Simulation summary

- hexagonal Dy<sub>3</sub>Co<sub>11</sub>C<sub>4</sub> (space group P6/mmm): GGA-PBE cell volume per atom 11 Å3/atom
- rhombohedral SrHfP<sub>2</sub> (space group R-3m), at 0.5 GPa: SevenNet-l3i5 (machine-learned potential) cell volume per atom 23 Å3/atom
- rhombohedral NaGeI<sub>3</sub> (space group R3m): GGA-PBEsol cell volume per atom 40 Å3/atom
- alpha-WSi<sub>2</sub>: SCAN mean density of states in a window of roughly ±0.2 eV centred on E<sub>F</sub> 0.064 states/eV per atom
- rhombohedral TaVMo<sub>2</sub>O<sub>11</sub> (space group R3m): GGA-PBE (remark: doubtful) harmonic mean of the directional hole effective masses 2.593 m_0
- monoclinic Ag<sub>2</sub>CuSn (space group P2<sub>1</sub>/m): PBEsol+D3(BJ) (remark: doubtful: the k-mesh, or the interpolation on it, may be too coarse) mean density of states in a window of roughly ±0.2 eV centred on E<sub>F</sub> 0.263 states/eV per atom
- hexagonal Mg<sub>4</sub>ScCrO<sub>7</sub> (space group P6<sub>3</sub>/mmc): PBE+U cell volume per atom 12 Å3/atom
- cubic Mo<sub>6</sub>InAs (space group Pm-3): GGA-PBE mean density of states in a window of roughly ±0.2 eV centred on E<sub>F</sub> 0.526 states/eV per atom
- zinc-blende AlP (space group F-43m): RPBE+D4 static ε<sub>r</sub> 10; vs experiment: static permittivity = 9.8 (compilation)
- Se (space group P3121): PBE+D3 single-crystal elastic constant C33 87.17 GPa, single-crystal elastic constant C44 25.86 GPa, VRH Poisson's ratio 0.215, longitudinal wave velocity of the polycrystalline aggregate 2.736 km/s, aggregate shear-wave velocity V<sub>S</sub> 1.648 km/s, θ<sub>D</sub> from the mean sound velocity 183.5 K; vs experiment: Se (amorphous): Poisson's ratio = 0.343 (ultrasonic), longitudinal speed of sound = 1.83 km/s, transverse speed of sound = 0.96 km/s (290 K); Se (hexagonal, P3121): Debye temperature = 151.9 K (from elastic constants, from measured room-temperature elastic constants)
- monoclinic AlGaHfMoO<sub>8</sub> (space group Cm), -1.2% (010) biaxial strain: GLLB-SC electron effective mass m* 2.07 m_0
- monoclinic ZrHfO<sub>4</sub> (space group C2): GGA-PBE cell volume per atom 31 Å3/atom
- wurtzite HgS, uniaxial strain ε = -2.4% along [11-20]: PET-MAD-S 1.6 (machine-learned potential) strain energy per atom 1.793 meV per atom, uniaxial stress σ (positive in tension) -0.883 GPa
- AlB2-type HfB<sub>2</sub> (space group P6/mmm), at 16 GPa: AM05 cell volume per atom 9 Å3/atom; vs experiment: HfB2 (P6/mmm) at ambient pressure: volume = 9.90 Å³/atom (diffraction)
- cubic NbMn<sub>2</sub>Al (space group Fm-3m), +0.5% (001) biaxial strain: GGA-PBEsol mean density of states in a window of roughly ±0.2 eV centred on E<sub>F</sub> 0.774 states/eV per atom, mean magnitude of the group velocity on the Fermi surface 2.260 10⁵ m/s, spin polarisation in the vicinity of the Fermi level -96.45 %, maximum local spin moment 1.143 μ_B
- NbVZn6 (space group P4/mmm), -1.5% biaxial strain in the (001) plane: DFT-LDA mean density of states in a window of roughly ±0.2 eV centred on E<sub>F</sub> 0.428 states/eV per atom